r²SCAN run on K₄HgCdAsP in R3m finished: compression modulus = 18 GPa
HSE run on CaV₃O₈ in C2/m (remark: the magnetic order is undecided) finished: total magnetic moment per atom = 0.08 μB per atom
r²SCAN run on AuNO₃ in Cmcm finished: shear modulus = 6 GPa, Young's modulus = 16 GPa
r²SCAN run on Zr₂TiC₃ in P3̄m1 finished: formation enthalpy = -0.94 eV/atom
r²SCAN run on BaB₃C₂N in C2 finished: total magnetic moment per atom = 0.00 μB per atom
r²SCAN+U run on CsRbTl₂Fe₂Cr₂V₂O₁₀(PO₄)₂ in P2₁/m finished: atomic volume = 15.0 Å3/atom
r²SCAN run on LiSiBO₄ in Pc, (010) surface plane finished: surface energy γ = 1.25 J/m²
r²SCAN run on Co₃B₂ in Cmc2₁ (remark: the magnetic order is undecided) finished: total magnetic moment per atom = 0.50 μB per atom
r²SCAN+rVV10 run on ScGa₂CrSe₆ in Pmn2₁ finished: ρ_calc = 4.80 g/cc, formation energy with respect to competing phases = 10 meV per atom, atomization energy per atom = 4.07 eV/atom
r²SCAN run on Mn₃CH in C2 finished: maximum atomic magnetic moment μ_max = 2.90 μ_B, magnetization = 0.00 T, magnitude of the spin polarisation P at the Fermi energy = 0.00 %, ferromagnetic stabilization energy relative to the lowest competing magnetic order = -19 meV per magnetic atom
G0W0 with the Bethe-Salpeter equation (from r²SCAN) run on BeB₂O₄ in I4̄2d (remark: estimated for the indirect exciton, with the direct one at 10.16 eV) finished: calculated optical gap E_opt from G_0W_0 plus the Bethe-Salpeter equation = 9.95 eV
r²SCAN run on Fe2Pd3CuAl6 in P-3m1, (01-14) surface finished: surface energy γ = 1.47 J/m²
HSE run on K₂Ba₃Pd₄O₈ in Pm finished: calculated energy band gap = 3.29 eV
r²SCAN+U run on BaLaMnF₇ in P2₁ finished: total magnetic moment per atom = 0.00 μB per atom
r²SCAN run on MgSc2WTe6 in P-1 finished: formation enthalpy = -0.91 eV/atom
r²SCAN run on Be₂AlPN₄ in Pnma finished: total magnetic moment per atom = 0.00 μB per atom
r²SCAN run on ScIn3O6 in P-1 finished: ρ_calc = 6.29 g/cc, formation energy with respect to competing phases = 12 meV per atom, atomization energy per atom = 5.17 eV/atom
r²SCAN+rVV10 run on Cu₂Hg₂SnSe₅ in C2 finished: formation enthalpy = -0.30 eV/atom
r²SCAN run on Cr₈B in Pmmn finished: formation enthalpy = -0.09 eV/atom
r²SCAN run on Ti₂VAl in Cmcm finished: compression modulus = 119 GPa
r²SCAN run on SrSc₂O₂ in P4/nmm finished: atomic volume = 20.3 Å3/atom
r²SCAN+U run on VO in Pmmn finished: atomic volume = 10.0 Å3/atom [measured: VO (Fm-3m): volume = 8.57 Å³/atom (diffraction)]
r²SCAN+rVV10 run on PtGa₂SiS₆ in Pmn2₁ finished: atomic volume = 21.9 Å3/atom
r²SCAN run on VCr₃Al₂ in P3̄m1 finished: atomic volume = 14.0 Å3/atom
QSGW run on PdSiS₃ in Pbam finished: calculated energy band gap = 2.99 eV
r²SCAN run on ordered Ta₀.₅Nb₀.₅C in P6₃/mmc finished: total magnetic moment per atom = 0.00 μB per atom
r²SCAN run on YCoAl₄ in Cmcm, (021) surface plane, spin-unpolarized finished: E_vac − EF = 3.72 eV
r²SCAN+rVV10 run on Na₁₂Mg₂W₃O₁₇ in P1̄, (011̄) surface plane finished: surface energy γ = 0.87 J/m²
the learned potential PET-OMATPES, at its own relaxed structure and not DFT's run on GdZn₃O₄ in P2₁/m finished: volume V after geometry optimisation with a machine-learned force field = 13.12 Å3/atom, MLFF-predicted E_form after MLFF relaxation = -2.106 eV/atom, formation energy with respect to competing phases, with relaxations and energies from the same ML interatomic potential = 77 meV per atom
r²SCAN run on LiInAlSi₂N₅ in P2₁, (304̄) surface plane (remark: may be polar) finished: surface energy γ = 2.03 J/m²
r²SCAN+rVV10 run on ThTe₂I₂ in P1̄ finished: total magnetic moment per atom = 0.00 μB per atom
r²SCAN run on Pd₇In₅ in P2/m finished: formation enthalpy = -0.56 eV/atom